{"formula": "IrPt", "sg": "Pm-3m", "case": "on the lattice of CoPt", "xc": "DFT-r2SCAN", "density of electronic states g(E) within roughly 0.2 eV on either side of the Fermi level [states/eV per atom]": 1.193}
{"formula": "hcp Fe", "case": "+0.75% biaxial strain in the (10-10) plane", "xc": "EAM (force field)", "remark": "without LO-TO splitting", "top zone-centre optical mode [cm⁻¹]": 254}
{"formula": "ordered Ta0.5Nb0.5B", "sg": "P2_1/m", "case": "P21/m order with 60% unlike pairs", "xc": "DFT-PBEsol", "density of electronic states g(E) within roughly 0.4 eV on either side of the Fermi level [states/eV per atom]": 0.219, "energy relative to the ordered Amm2 structure [meV/atom]": 0.840}
{"formula": "GeSi3", "sg": "P3m1", "xc": "PET-OMat-S (machine-learned potential)", "elastic stiffness constant C44 [GPa]": 48.53}
{"formula": "cassiterite (SnO2)", "case": "+3% biaxial strain in the (001) plane, other dimensions held", "xc": "HSE06@PBE", "theoretical VBM–CBM gap [eV]": 2.2, "observed": "SnO2 (P42/mnm): band gap 3.5 eV (n-type electrode)"}
{"formula": "ordered In0.5Al0.5As0.5Sb0.5", "sg": "P3m1", "case": "-0.75% biaxial strain in the (10-10) plane", "xc": "DFT-PBEsol", "volume per atom [Å^3/atom]": 28}
{"formula": "ScLaSi2O7", "sg": "C2", "case": "-1% biaxial strain in the (001) plane", "xc": "DFT-PBE", "strain energy [meV/atom]": 1.783, "average of the two in-plane principal stresses (tension taken as positive) [GPa]": -2.006}
{"formula": "Zr2HfSr3O9", "sg": "Cmmm", "xc": "DFT-PBEsol", "volume per atom [Å^3/atom]": 14}
{"formula": "L12 TaIr3", "sg": "Pm-3m", "xc": "DFT-PBE", "volume per atom [Å^3/atom]": 15, "observed": "volume 14.67 Å³/atom (diffraction)"}
{"formula": "LiGeTaO5", "sg": "C2/c", "case": "+1.2% uniaxial strain along [010]", "xc": "DFT-PBEsol", "a-axis length [Å]": 7.583, "unit cell dimension b [Å]": 8.219, "c [Å]": 7.486, "volumetric mass density [g/cm^3]": 5.566, "mean nearest-neighbor separation [Å]": 1.833, "smallest first-neighbour distance of oxygen [Å]": 1.756, "observed": "LiGeTaO5 (C2/c): a = 7.589, b = 8.13, c = 7.509 Å (diffraction structure determination, on the paper's own axes)"}
{"formula": "Pb2SbTaO6", "sg": "P4/mmm", "case": "at 8 GPa", "xc": "DFT-PBEsol", "volume per atom [Å^3/atom]": 14}
{"formula": "CdSnO2", "sg": "P21/m", "case": "at 12 GPa", "xc": "HSE06@PBE", "theoretical lowest direct bandgap [eV]": 0.998}
{"formula": "Pt2CuPb", "sg": "Fm-3m", "case": "on the lattice of Pt2CuHg", "xc": "DFT-PBEsol", "mean nearest-neighbor separation [Å]": 2.714, "average distance from the Pb site to its 8 nearest neighbors [Å]": 2.714}
{"formula": "CsRbOs4O12", "sg": "I-4m2", "case": "-3% biaxial strain in the (001) plane", "xc": "MACE-MPA-0 (machine-learned potential)", "volume per atom [Å^3/atom]": 15}
{"formula": "ReNbS2Se2", "sg": "P-6m2", "xc": "PBE+D3(BJ)", "formation energy per atom [eV per atom]": -0.6}
{"formula": "LiBiSe2", "sg": "P4mm", "xc": "PET-MAD-S 1.6 (machine-learned potential)", "lowest ω_opt(Γ) (< 0 if imaginary) [cm⁻¹]": 56.71}
{"formula": "TiNbCu2", "sg": "Pmm2", "xc": "optB86b-vdW", "volume per atom [Å^3/atom]": 15}
{"formula": "HfLaNO2", "sg": "Pmma", "case": "at 3 GPa", "xc": "revTPSS", "hole effective mass (harmonic mean over directions) [mₑ]": 0.575}
{"formula": "ordered Ga0.5Sc0.5N", "sg": "P3m1", "xc": "DFT-PBE", "theoretical VBM–CBM gap [eV]": 2.2}
{"formula": "ReMoTe4", "sg": "P-6m2", "case": "at 4.5 GPa", "xc": "DFT (LDA)", "theoretical VBM–CBM gap [eV]": 0.0}
{"formula": "hexagonal ZrP", "xc": "DFT-PBEsol", "density of electronic states g(E) within roughly 0.2 eV on either side of the Fermi level [states/eV per atom]": 0.276}
{"formula": "Nb2SeTe3", "sg": "P3m1", "xc": "DFT-HSE06", "theoretical VBM–CBM gap [eV]": 0.0}
{"formula": "Al2Sn", "sg": "I4/mmm", "xc": "PBE+D3(BJ)", "theoretical VBM–CBM gap [eV]": 0.0}
{"formula": "PbSiC2", "sg": "P3m1", "xc": "DFT-PBE", "theoretical VBM–CBM gap [eV]": 0.6}
{"formula": "AuSbSSe", "sg": "R3m", "case": "at 1 GPa", "xc": "PBE+D3", "hole effective mass (harmonic mean over directions) [mₑ]": 0.507}
{"formula": "ordered W0.5Mo0.5S2", "case": "freestanding sheet, +2% uniaxial strain in its plane, at right angles to a shortest lattice vector", "xc": "DFT-PBE", "valence band maximum below the vacuum level [eV]": 5.9}
{"formula": "Zn4Te3S", "sg": "P-43m", "case": "-2.4% biaxial strain in the (001) plane, other dimensions held", "xc": "PET-OMAD-S (machine-learned potential)", "strain energy [meV/atom]": 11.54, "average of the two in-plane principal stresses (tension taken as positive) [GPa]": -3.179}
{"formula": "CuZnSi", "sg": "P-62m", "xc": "DFT-PBEsol", "lowest ω_opt(Γ) (< 0 if imaginary) [cm⁻¹]": -26.03}
{"formula": "V3PdCu3Mg", "sg": "P4mm", "xc": "DFT (LDA)", "volume per atom [Å^3/atom]": 13}
{"formula": "ordered In0.5Ga0.5Te", "sg": "I4/mcm", "xc": "CHGNet 0.3.0 (machine-learned potential)", "volume per atom [Å^3/atom]": 32}
{"formula": "Cu2ZnSnS4", "sg": "I-4", "case": "-2% uniaxial strain along [001]", "xc": "DFT-PBEsol", "a-axis length [Å]": 5.419, "c [Å]": 10.54, "volumetric mass density [g/cm^3]": 4.713, "mean nearest-neighbor separation [Å]": 2.300, "smallest first-neighbour distance of tin [Å]": 2.441, "longest Sn–neighbour distance in the first coordination sphere [Å]": 2.441, "observed": "unstrained Cu2ZnSnS4 (tetragonal, I-4): a = 5.434 Å, density 4.49 g/cm³"}
{"formula": "Ni3TeO6", "sg": "R3", "xc": "HSEsol", "remark": "not the ground state", "largest single-site spin moment (m_max) [μ_B]": 1.709, "observed": "ordered moment 1.93 μB (for Ni, 1.5 K, neutron powder diffraction)"}